Computed values

HSE06 hybrid DFT run on Y2GaGe in Amm2 (remark: doubtful: it includes the strain energy of another functional's geometry) finished: enthalpy of formation = -0.93 eV/atom
DFT-LDA run on Mg2SSe in I-42d, tetragonal finished: calculated electronic band gap = 2.88 eV
EAM (force field) run on FeAu3 in I4/mmm, tetragonal finished: lowest Γ-point phonon frequency excluding acoustic modes (imaginary reported as negative) = 89.12 cm⁻¹
WC run on wurtzite BeSe in P63mc, hexagonal, (11-20) biaxial strain, ε = -1.5% finished: calculated electronic band gap = 2.95 eV [lab value: unstrained BeSe (F-43m): band gap = 4.2 eV]
HSE06 hybrid DFT run on BaAuIn3 in I4mm, +2% biaxial strain in the (110) plane, other dimensions held finished: calculated electronic band gap = 0.00 eV
r2SCAN+SOC run on CsSnTlCl6 in P312, trigonal finished: mean atomic volume = 37.6 A^3/atom
GGA-PBEsol run on VInPF6 in P3 finished: calculated electronic band gap = 1.29 eV
r2SCAN meta-GGA run on MgPdZn2 in I4/mmm, tetragonal finished: mean atomic volume = 14.8 A^3/atom
M11 run on CdAs2 in I4122, tetragonal finished: calculated minimum direct band gap = 5.720 eV
optB88-vdW run on Ga3AlPN3 in Pm finished: DOS near E_F (about ±0.4 eV) = 0.040 states/eV per atom
WC run on CsTlZrF6 in P312 finished: calculated electronic band gap = 5.24 eV
DFT-LDA run on TiTeHI in R3m, rhombohedral, cell parameters taken from TiSeHI finished: lowest Γ-point phonon frequency excluding acoustic modes (imaginary reported as negative) = 107.6 cm⁻¹
HISS run on MgCdSe2 in P-4m2, +0.75% biaxial strain in the (100) plane finished: calculated minimum direct band gap = 2.671 eV
PET-MAD-S 1.6 (machine-learned potential) run on NaBrF2 in P63/mmc, hexagonal (remark: doubtful: the cell is unstable against strain in DFT) finished: elastic stiffness coefficient c11 = 39.25 GPa, elastic stiffness coefficient c12 = 13.86 GPa, elastic stiffness coefficient c13 = 22.98 GPa, elastic stiffness coefficient c33 = 82.42 GPa, elastic stiffness coefficient c44 = -9.33 GPa
HSE06 hybrid DFT run on NaFeSe2 in I-4m2, tetragonal (remark: not the ground state; doubtful) finished: enthalpy of formation = -0.60 eV/atom
DFT-LDA run on Pt3Zn in Fmmm, orthorhombic finished: mean atomic volume = 14.4 A^3/atom [lab value: Pt3Zn (Pm-3m): volume = 14.75 Å³/atom (diffraction)]
BEEF-vdW run on Ca2Sn3Al in Cm, monoclinic finished: DOS near E_F (about ±0.2 eV) = 0.507 states/eV per atom
GGA-PBEsol run on CaY2P in R-3m, rhombohedral (remark: without LO-TO splitting) finished: top zone-centre optical mode = 316 cm⁻¹
HSE06 hybrid DFT run on Gd3ScS in Pm-3m, cubic finished: compression modulus = 56 GPa
r2SCAN meta-GGA run on MgZn2STeSe in C2, monoclinic (remark: without LO-TO splitting) finished: top zone-centre optical mode = 335 cm⁻¹
PET-OMat-S (machine-learned potential) run on RbPbSbCl6 in P312 (remark: without LO-TO splitting) finished: top zone-centre optical mode = 233 cm⁻¹
GGA-PBEsol run on AgZnGaSe3 in Cm, monoclinic finished: compression modulus = 61 GPa
GGA-PBEsol run on MoRu2Ni2 in I4mm, tetragonal finished: mean atomic volume = 12.6 A^3/atom
SevenNet-0 (machine-learned potential) run on MgLaAg2Zn2 in P-3m1, trigonal finished: mean atomic volume = 21.2 A^3/atom
PET-OMAD-S (machine-learned potential) run on CGeSi4 in P3m1 finished: Hill-averaged shear modulus G_H = 55.03 GPa, Hill-averaged Young's modulus = 139.7 GPa, elastic stiffness coefficient c11 = 164.6 GPa, elastic stiffness coefficient c12 = 56.01 GPa, elastic stiffness coefficient c13 = 61.26 GPa, elastic stiffness coefficient c33 = 233.5 GPa
SCAN+rVV10 run on TeS in P1, triclinic finished: mean atomic volume = 28.1 A^3/atom
r2SCAN meta-GGA run on BaHfSb2 in R-3m finished: mean atomic volume = 32.3 A^3/atom
HSE12s run on InSbNAs in R3m, rhombohedral, cell parameters taken from InGaNAs finished: calculated electronic band gap = 0.00 eV
N12 run on TaNbWZn in I4/mmm, tetragonal finished: mean atomic volume = 16.2 A^3/atom
PET-OMAD-S (machine-learned potential) run on LiBeP in P4/nmm, +0.75% uniaxial strain along [001] finished: strain-induced change in total energy = 0.232 meV/atom, uniaxial stress (tension positive) = 0.796 GPa
PET-OMat-S (machine-learned potential) run on NiMn in Pmmn, orthorhombic finished: highest phonon frequency at q = 0 for the cell used in the calculation = 295.7 cm⁻¹
HSE06 hybrid DFT run on WRh2Cu in Pmmm finished: lowest Γ-point phonon frequency excluding acoustic modes (imaginary reported as negative) = 109.5 cm⁻¹